DFT results

| Compound | Space group | System | Method | Remark | Result | expt. |
|---|---|---|---|---|---|---|
| KNaSe2O7 | P-1 | - | r²SCAN | - | total magnetic moment per atom 0.00 μ_B/atom | - |
| RbAg5Se3 | P4/nbm | - | r²SCAN | - | volume per atom 22.9 Å^3/atom | volume 22.83 Å³/atom (diffraction) |
| Sb2S3 (antimony trisulfide) | P21/c | - | r2SCAN+rVV10 | - | shear modulus 14 GPa; elastic modulus (E) 34 GPa | - |
| Sb2S | Pmmn | - | optB86b-vdW | - | mass density 4.84 g/cm3; energy relative to the most stable decomposition products 156 meV/atom; electronic DOS g(EF) 0.05 per eV per atom | - |
| Ca3Au2Bi2 | Cmmm | neutral Bi vacancy defect (v_Bi) | r2SCAN+rVV10 | - | vacancy-induced change in total magnetic moment 0.00 Bohr magnetons | - |
| V6MoMn | P4/mmm | (100) surface | r²SCAN | - | H adsorption energy (r2SCAN) -1.015 eV | - |
| Na7Sr8Mn8PdH48 | P1 | - | HSE06 | the magnetic order is undecided | maximum local magnetic moment 2.53 Bohr magnetons; μ0M 0.07 T; ferromagnetic stabilization energy relative to the lowest competing magnetic order -2 meV per magnetic atom | - |
| Zr3TeCl7 | P3m1 | - | HSE06 | - | calculated bandgap 1.17 eV | - |
| CaAg2Al3 | P6/mmm | neutral Ca vacancy defect (v_Ca) | GGA-PBEsol | - | vacancy-induced change in total magnetic moment 0.00 Bohr magnetons | - |
| Y3ZrO6(0001) surface | R-3 | - | HSE06, as a correction to r2SCAN+rVV10 | about 0.4 eV less on a face of like energy; the crystal distorts in a learned potential | HSE06-calculated ionization energy (IE) 3.33 eV; electron affinity χ of the lowest-energy surface calculated with HSE06 2.90 eV | - |
| MgGaAlS4(121) surface | I-4 | - | r²SCAN | - | specific surface energy 0.72 J/m² | - |
| Zr5Sb3Se | P63/mcm | - | GGA-PBEsol | - | volume per atom 20.9 Å^3/atom | - |